First-principles data

At the PET-MAD-S 1.6 (machine-learned potential) level, a sheet of GeTe (+3% biaxial strain in its plane) (remark: doubtful: it relaxed to a cell whose proportions differ from the given one's by over 8%) shows a strain energy of 10.67 meV/atom and a mean normal membrane stress (tension positive) of 1.089 N/m.
At the PET-OMAD-S (machine-learned potential) level, Co3Sn3Si (No. 8) (biaxial ε_∥ = +2%, (001) plane) shows a strain energy of 7.241 meV/atom and an avg. in-plane stress (+ = tension) of 3.691 GPa.
According to MACE-MPA-0 (machine-learned potential), ordered Sn0.5Si0.5O2 (No. 164) has an average volume per atom of 22.3 Å³ per atom.
According to DFT-r2SCAN, Hf2NbTiO8 (No. 121) has a ΔE_f of -3.45 eV per atom.
At the DFT-PBE level, rock-salt VC (pressure: 3 GPa) shows an average DOS within approximately ±0.2 eV of the Fermi level of 0.557 states/eV per atom and an average band velocity magnitude at E_F of 4.716 10⁵ m/s.
At the DFT-PBEsol level, NdGa3 (No. 221) (biaxial ε_∥ = -0.8%, (001) plane) shows a theoretical energy gap of 0.00 eV.
According to MACE-MPA-0 (machine-learned potential), MgGeN2 (R3m) (-0.75% biaxial strain in the (0001) plane) has a strain energy of 1.319 meV/atom and an avg. in-plane stress (+ = tension) of -2.276 GPa.
At the DFT-PBEsol level, thortveitite-type In2Ge2O7 (C2/m) (+3.6% shear strain between [100] and [010]) shows an orientationally averaged effective hole mass (harmonic average) of 1.188 m_0, a strain energy of 2.533 meV/atom and a tangential stress of 1.740 GPa.
At the DFT-PBEsol level, MnP-type NiSi (biaxial ε_∥ = -1.6%, (001) plane) shows a maximum distance from Si to its first-shell neighbors of 2.616 Å and an out-of-plane strain normal to (001) of 1.843 %.
According to DFT-PBEsol, YNbSi4 (No. 139) has an average volume per atom of 18.3 Å³ per atom.
At the DFT-r2SCAN level, Si5C3Ge2 (No. 119) (pressure: 6 GPa) shows a theoretical energy gap of 0.00 eV.
As measured, ScBiO3 (C2) has a volume of 13.73 Å³/atom (diffraction). At the MACE-MPA-0 (machine-learned potential) level, ScBiO3 (R3c) shows an average volume per atom of 14.2 Å³ per atom.
At the PW91 level, antifluorite Mg2Sn (No. 225) (pressure: 3 GPa) (remark: doubtful) shows an average DOS within approximately ±0.2 eV of the Fermi level of 0.065 states/eV per atom.
At the SevenNet-l3i5+D3(BJ) (machine-learned potential) level, ordered W0.5Mo0.5SSe (No. 6) shows an average volume per atom of 18.2 Å³ per atom.
At the HSE06@PBE level, scheelite-type NaO4I (No. 88) (ε_biax = +3% in the (001) plane, all other strains zero) shows a theoretical energy gap of 3.97 eV.
According to DFT-PBE, ordered In0.5Al0.5P0.5Sb0.5 (No. 160) (biaxial ε_∥ = +1.5%, (0001) plane) has an average volume per atom of 28.5 Å³ per atom.
At the DFT-HSE06 level, ScTlS2 (P63/mmc) (-2% biaxial strain in the (10-10) plane) shows a theoretical minimum direct band gap of 2.401 eV.
At the DFT-PBE level, CdHgSe2 (P-4m2) (-1% biaxial strain in the (001) plane) shows an average volume per atom of 30.1 Å³ per atom.
In the lab, NiSi2 (Fm-3m) at ambient pressure shows a volume of 13.17 Å³/atom (diffraction). At the PET-MAD-S 1.6 (machine-learned potential) level, CaF2-type NiSi2 (pressure: 4.5 GPa) shows an average volume per atom of 12.6 Å³ per atom.
When Nb2O5 (C2/c) is measured, the volume is 11.91 Å³/atom (diffraction). According to SevenNet-l3i5+D3(BJ) (machine-learned potential), Nb2O5 (No. 59) has an average volume per atom of 14.5 Å³ per atom.
According to HSE06@PBE, ordered InSbS1.5Te1.5 (No. 8) has a theoretical minimum direct band gap of 1.088 eV.
According to PET-MAD-S 1.6 (machine-learned potential), Sc2InAl2N5 (R-3m) has a lowest optical-branch frequency at the BZ center (negative for an imaginary mode) of 105.3 1/cm.
According to DFT-r2SCAN, YAlIn2N4 (Pmm2) has an electron band mass of 0.13 m_0.
When GaAl2N3 (alloy, P63mc) is measured, the band gap is 4.87 eV (film, optical transmittance and reflectance). At the GW (G0W0@LDA) level, GaAl2N3 (No. 156) shows a theoretical minimum direct band gap of 4.444 eV.
At the DFT-PBEsol level, MgHgSe2 (P3m1) (-0.75% uniaxial strain along [1-100]) shows a strain energy of 0.199 meV/atom and a uniaxial stress (tension positive) of -0.295 GPa.
At the DFT-r2SCAN level, NiBr3 (No. 148) shows a total magnetic moment per atom of 0.25 Bohr magnetons per atom.
At the DFT (LDA) level, ordered Sn0.25Ge0.375Si0.375 (No. 8) shows an average DOS within approximately ±0.4 eV of the Fermi level of 0.058 states/eV per atom.
At the vdW-DF-cx level, ordered In0.5Ga0.5O (No. 65) shows a ΔE_f of -1.33 eV per atom.
According to SevenNet-l3i5+D3(BJ) (machine-learned potential), CuGaBr4 (No. 12) (ε = +1% along [010], all other strain components zero) has a strain energy of 0.513 meV/atom and a uniaxial stress (tension positive) of 0.641 GPa.
At the DFT-PBEsol level, NiPt (No. 166) shows an average volume per atom of 13.0 Å³ per atom.
According to rigid-ion Morse (force field), MgZn3O4 (P3m1) (-1.2% biaxial strain in the (0001) plane) has an average volume per atom of 11.6 Å³ per atom.
At the DFT-PBE level, Ca4Al6O13 (No. 217) (biaxial ε_∥ = -1%, (001) plane) (remark: doubtful) shows an orientationally averaged effective hole mass (harmonic average) of 6.088 m_0.